compound; space group; system; method; remark; net spin moment [μB per atom]; experiment
MnAg2AuS4; I-42m, no. 121; +1% biaxial strain in the (001) plane, other dimensions held; HSE06; -; 0.3; -
NbNiCo4; F-43m, no. 216; on the lattice of NbIrCo4; LDA; -; 0.7; -
Fe3MgSn2; P6/mmm, no. 191; -; HSE12s; -; 1.6; -
MnHfN2; P3m1, no. 156; on the lattice of ZnHfN2; PBEsol; -; 0.8; -
Mn3GaN (manganese gallium nitride); P4/mmm, no. 123; -; HSE06; not the ground state; 0.0; -
O (oxygen); P42/mnm, no. 136; at 4.5 GPa; mTASK; -; 1.0; -
CdI2-type vanadium diiodide; -; -1.5% uniaxial strain along [1-100]; LDA; -; 1.0; -
FeAl (iron monoaluminide); Pm-3m, no. 221; -; LDA; -; 0.4; -
ZrFeIrIn; F-43m, no. 216; on the lattice of TiFeIrIn; SCAN; -; 0.0; -
paramontroseite vanadium dioxide; Pnma, no. 62; +5.4% shear strain between [001] and [100]; HSE06; -; 0.3; -
hexagonal MnPtGa; P63/mmc; -; HSE06; -; 1.4; saturation moment per atom = 1.1 μB (single crystal, 2 K, SQUID-VSM magnetometry)
Ba2Cu2CoO2S2; I4/mmm; at 6 GPa; HSE06; -; 0.3; -
L12 trinickel aluminide; -; +3.6% biaxial strain in the (110) plane; r2SCAN+rVV10; -; 0.2; unstrained Ni3Al (Pm-3m): net moment = 0.0563 μB/atom (at a low temperature)
MnCo; Pm-3m; +1.2% biaxial strain in the (110) plane; PBEsol; -; 2.0; -
CoNi3Mn2; P2/m; on the lattice of CoNi3Al2; PBEsol; -; 1.7; -
FeGe2; Fmmm; -; PBEsol; -; 0.0; -